Calculated properties

Formula & Symmetry & Case & Method & Remark & Result & observed \\
\hline
indium telluride (InTe) & - & isolated sheet & DFT-r2SCAN & - & a 4.338 angstrom; thickness d from the bottommost to the topmost atom 5.534 angstrom & - \\
tetragonal zirconium oxide (ZrO₂) & P4₂/nmc & N atom occupying an O lattice site (N_{O}), substitution level 1/16 & DFT-PBEsol & - & a 3.612 angstrom; unit-cell edge length c 5.140 angstrom; average distance from the dopant site to its 2 nearest neighbors 2.088 angstrom; relative change in volume per atom 0.672 % & - \\
IrPtNi2Si4 & Pm & Ge substituting for Si (next to 2 Ir, 3 Ni and 1 Pt), 12.5% Ge & DFT-PBEsol & - & a 5.258 angstrom; b 3.458 angstrom; unit-cell edge length c 5.914 angstrom; average distance from the dopant site to its 6 nearest neighbors 2.454 angstrom; relative change in volume per atom 1.200 % & - \\
trigonal Cd₃Se₂Te₂Zn & P3m1 & Cu atom occupying a Zn lattice site (Cu_{Zn}), substitution level 1/4 & DFT-r2SCAN & - & a 4.377 angstrom; unit-cell edge length c 14.53 angstrom; average distance from the dopant site to its 4 nearest neighbors 2.546 angstrom; relative change in volume per atom -0.856 % & - \\
alpha-GaN & - & - & DFT-r2SCAN & - & a 3.183 angstrom; unit-cell edge length c 5.184 angstrom; crystallographic density Dx 6.114 g/cc; mean NN distance 1.946 angstrom; mean nearest-neighbour (NN) distance of nitrogen for a coordination number of 4 1.947 angstrom & a = 3.189, c = 5.185 Å (hexagonal), density 6.15 g/cm³ (298 K) \\
orthorhombic tin silicide (SnSi₅) & Imm2 & - & DFT-r2SCAN & - & a 3.968 angstrom; b 11.91 angstrom; unit-cell edge length c 5.635 angstrom; crystallographic density Dx 3.233 g/cc; mean NN distance 2.387 angstrom; d_min (non-H atoms only) 2.352 angstrom & - \\
monoclinic tantalum niobium carbide (Ta₃Nb₂C₅) & C2/m & - & DFT-PBEsol & - & a 10.43 angstrom; b 3.141 angstrom; unit-cell edge length c 7.702 angstrom & - \\
trigonal tantalum titanium carbide (Ta₂TiC₃) & P3̄m1 & S atom occupying a C lattice site (S_{C}) (next to 6 Ta), substitution level 1/12 & DFT-PBEsol & - & a 3.154 angstrom; unit-cell edge length c 7.670 angstrom; average distance from the dopant site to its 6 nearest neighbors 2.420 angstrom; relative change in volume per atom 3.771 % & - \\
AuGa & Pnma & - & DFT-PBE & doubtful: the k-mesh, or the interpolation on it, may be too coarse & a 6.181 angstrom; b 3.715 angstrom; unit-cell edge length c 6.455 angstrom & a = 6.267, b = 3.421, c = 6.397 Å (diffraction, on the paper's own axes) \\
rhombohedral Al₂NP & R3m & Si atom occupying an Al lattice site (Si_{Al}) (4-fold site), 25% Si-doped & DFT-PBE & - & a 3.444 angstrom; unit-cell edge length c 17.27 angstrom; mean shortest interatomic distance from the doping site 1.773 angstrom; relative change in volume per atom -3.270 % & - \\
trigonal S₅SeSn₃ & P3m1 & Cl atom occupying a S lattice site (Cl_{S}) (site 5 of 5), substitution level 1/20 & PBE+D3(BJ) & - & a 3.706 angstrom; unit-cell edge length c 17.60 angstrom; average distance from the dopant site to its 3 nearest neighbors 2.758 angstrom; relative change in volume per atom 0.433 % & - \\
PdPtSbSn & P3m1 & - & DFT-PBEsol & - & a 4.108 angstrom; unit-cell edge length c 5.499 angstrom; crystallographic density Dx 11.20 g/cc; mean NN distance 2.735 angstrom; shortest interatomic distance 2.731 angstrom & - \\
rock-salt HfN & Fm-3m & - & DFT-r2SCAN & - & a 4.512 angstrom; crystallographic density Dx 13.92 g/cc; mean NN distance 2.256 angstrom; mean nearest-neighbour (NN) distance of hafnium for a coordination number of 6 2.256 angstrom & a = 4.53 Å (cF8, powder, made by milling Hf in nitrogen), density 13.84 g/cm³ (cubic, theoretical) \\
Ge₃O₉Sb₂ & - & Si atom occupying a Ge lattice site (Si_{Ge}) in a sheet, substitution level 1/6 & DFT-r2SCAN & - & a 7.212 angstrom; b 7.271 angstrom; thickness d from the bottommost to the topmost atom 4.816 angstrom; average distance from the dopant site to its 4 nearest neighbors 1.625 angstrom; per-atom area change ΔA/A0 -0.662 % & - \\
hexagonal tantalum molybdenum sulfide (TaMoS₄) & P6̄m2 & vanadium atom occupying a Mo lattice site, substitution level 1/4 & PBE+D3(BJ) & - & a 3.234 angstrom; unit-cell edge length c 11.93 angstrom; average distance from the dopant site to its 6 nearest neighbors 2.369 angstrom; relative change in volume per atom -0.229 % & - \\
InNTi₂ MAX phase & - & - & DFT-PBEsol & - & a 3.053 angstrom; unit-cell edge length c 13.88 angstrom & a = 3.074, c = 13.975 Å (powder XRD) \\
orthorhombic AsCu₃S₄ & - & - & DFT-PBE & - & a 7.484 angstrom; b 6.496 angstrom; unit-cell edge length c 6.202 angstrom & a = 7.413, b = 6.44, c = 6.158 Å (diffraction, on the paper's own axes) \\
LiAuF6 & R-3 & Cd substituting for Au, 1 in 4 & DFT-r2SCAN & - & a 4.974 angstrom; unit-cell edge length c 13.66 angstrom & - \\
rhombohedral InNi₂O₆Sb & R3 & Ti atom occupying an In lattice site (Ti_{In}), substitution level 1/4 & DFT-PBEsol & - & a 5.182 angstrom; unit-cell edge length c 13.98 angstrom; average distance from the dopant site to its 6 nearest neighbors 2.036 angstrom; relative change in volume per atom -0.808 % & - \\
Ti2Sn2S5Se3 & Pm & - & r2SCAN+D3(BJ) & - & a 6.359 angstrom; b 3.581 angstrom; unit-cell edge length c 11.85 angstrom; crystallographic density Dx 4.494 g/cc; mean NN distance 2.502 angstrom; lattice angle β of the conventional cell 90.71 ° & - \\
SnGe9Si6 & P3m1 & - & DFT-PBE & - & a 4.019 angstrom; unit-cell edge length c 26.42 angstrom & - \\
tetragonal titanium vanadium nitride (Ti₂VN₃) & I4/mmm & - & DFT-r2SCAN & - & a 2.965 angstrom; unit-cell edge length c 12.64 angstrom; crystallographic density Dx 5.642 g/cc; mean NN distance 2.062 angstrom; shortest interatomic distance 2.025 angstrom & - \\
Mg3SeTe2 & Imm2 & Li substituting for Mg (next to 1 Se and 3 Te), 1 in 15 & DFT-PBEsol & - & a 4.308 angstrom; b 13.36 angstrom; unit-cell edge length c 6.357 angstrom; average distance from the dopant site to its 4 nearest neighbors 2.670 angstrom; relative change in volume per atom -0.984 % & - \\
YScAl2N4 & R-3m & C substituting for N (next to 3 Al and 3 Y), 1 in 16 & DFT-PBEsol & - & a 3.124 angstrom; unit-cell edge length c 30.06 angstrom; average distance from the dopant site to its 6 nearest neighbors 2.235 angstrom; relative change in volume per atom 0.771 % & - \\
ThCr2Si2-type As₂CeNi₂ & - & - & DFT-PBEsol & - & a 4.007 angstrom; unit-cell edge length c 10.01 angstrom; crystallographic density Dx 8.417 g/cc; mean NN distance 2.491 angstrom; shortest interatomic distance 2.334 angstrom & - \\
tetragonal As₂Li₂Mg₃S & P4/mmm & I atom occupying a S lattice site (I_{S}), substitution level 1/4 & DFT-PBE & - & a 3.932 angstrom; unit-cell edge length c 9.681 angstrom; average distance from the dopant site to its 6 nearest neighbors 2.912 angstrom; relative change in volume per atom 3.183 % & - \\
trigonal C₂GeSi₂Sn & P3m1 & - & DFT-PBEsol & - & a 3.479 angstrom; unit-cell edge length c 8.766 angstrom & - \\
rock salt CaS & Fm3̄m & P atom occupying a S lattice site (P_{S}), 12.5% P-doped & DFT-PBEsol & - & a 5.651 angstrom; average distance from the dopant site to its 6 nearest neighbors 2.849 angstrom; relative change in volume per atom 1.051 % & - \\
hexagonal barium carbide (Ba₃C) & P6₃/mcm & - & DFT-PBE & - & a 7.779 angstrom; unit-cell edge length c 7.370 angstrom & - \\
In5P2As3 & Cm & Se substituting for P (site 2 of 2), 1 in 6 & DFT-PBEsol & - & a 7.425 angstrom; b 4.279 angstrom; unit-cell edge length c 17.42 angstrom; average distance from the dopant site to its 4 nearest neighbors 2.742 angstrom; relative change in volume per atom 1.573 % & - \\
Cd2ZnS2Se & Imm2 & - & DFT-PBEsol & - & a 4.069 angstrom; b 12.16 angstrom; unit-cell edge length c 5.795 angstrom; crystallographic density Dx 5.019 g/cc; mean NN distance 2.410 angstrom; shortest interatomic distance 2.318 angstrom & - \\
Zr2CN & P4/mmm & S substituting for N, 1 in 8 & DFT-PBE & - & a 3.325 angstrom; unit-cell edge length c 4.685 angstrom; average distance from the dopant site to its 6 nearest neighbors 2.503 angstrom; relative change in volume per atom 2.828 % & - \\